At the r2SCAN+rVV10 level, Ti3PbB (space group Pm-3m) shows a formation energy of -0.41 eV/atom.

At the r2SCAN+rVV10 level, BaAlGeH (space group P3m1) shows a formation energy of -0.66 eV/atom.

According to DFT-r2SCAN, LiSc2Os (space group Fm-3m) has a formation energy of -0.32 eV/atom.

At the DFT-HSE06 level, Na7Lu8AuS16 (space group C2) shows a formation energy of -1.92 eV/atom.

At the DFT-r2SCAN level, ScAuSi (space group P-6m2) shows a formation energy of -0.81 eV/atom.

According to r2SCAN+rVV10, La2AsSe (space group P4/mmm) has a formation energy of -2.10 eV/atom.

According to DFT-r2SCAN, Ga27GeAs26 (space group F-43m) has a formation energy of -0.43 eV/atom.

According to DFT-r2SCAN, Zn16S15Br (space group I-43m) has a formation energy of -0.90 eV/atom.

At the DFT-r2SCAN level, CeMg2Ge2 (space group P4/mmm) shows a formation energy of -0.57 eV/atom.

According to DFT-HSE06, NaLuS2 (space group R-3m) has a formation energy of -2.01 eV/atom.

At the DFT-r2SCAN level, Ca15CrS16 (space group I4/mmm) shows a formation energy of -2.34 eV/atom.

At the DFT-PBEsol level, Cu26Pb (space group Fm-3m) shows a formation energy of 0.06 eV/atom.

At the r2SCAN+rVV10 level, AlB2-type VB2 (space group P6/mmm) shows a formation energy of -0.79 eV/atom. Measurements on VB2 (P6/mmm) find a formation enthalpy of -203.8 kJ/mol (298.15 K).

At the r2SCANh level, Ga15SbN16 (space group P3m1) shows a formation energy of -0.51 eV/atom.

At the r2SCAN+rVV10 level, orthorhombic RuB2 shows a formation energy of -0.31 eV/atom.

At the r2SCAN+rVV10 level, SrCo2Ge2 (space group I4/mmm) shows a formation energy of -0.37 eV/atom.

According to DFT-r2SCAN, Zn16S15I (space group I-43m) (non-spin-polarized) has a formation energy of -0.88 eV/atom.

According to DFT-PBEsol, YCu26 (space group Fm-3m) has a formation energy of 0.03 eV/atom.

At the r2SCAN+rVV10 level, ZrCu2Zn (space group Fm-3m) shows a formation energy of -0.25 eV/atom.

According to DFT-r2SCAN, AlSi31 (space group I-43m) has a formation energy of 0.03 eV/atom.

At the r2SCAN+rVV10 level, CeOs2B2 (space group Fddd) shows a formation energy of -0.50 eV/atom.

According to DFT-r2SCAN, M'-type YTaO4 has a formation energy of -3.57 eV/atom. As measured, it has a formation enthalpy of -2067 kJ/mol (M' monoclinic, powder, 298 K, oxide melt solution calorimetry with literature oxide enthalpies).

At the r2SCAN+rVV10 level, CaRhSn2 (space group Cmcm) shows a formation energy of -0.72 eV/atom.

According to r2SCAN+rVV10, full-Heusler LiRhGa2 has a formation energy of -0.57 eV/atom.

According to r2SCAN+rVV10, Os2B3 (space group P6_3/mmc) has a formation energy of -0.27 eV/atom.

According to DFT-r2SCAN, Ga27As26Te (space group F-43m) has a formation energy of -0.43 eV/atom.

According to r2SCAN+rVV10, AlB2-type HfB2 has a formation energy of -1.11 eV/atom. Measurements on it find a formation enthalpy of -329 kJ/mol (298 K).

According to DFT-r2SCAN, Ga27As26N (space group F-43m) has a formation energy of -0.43 eV/atom.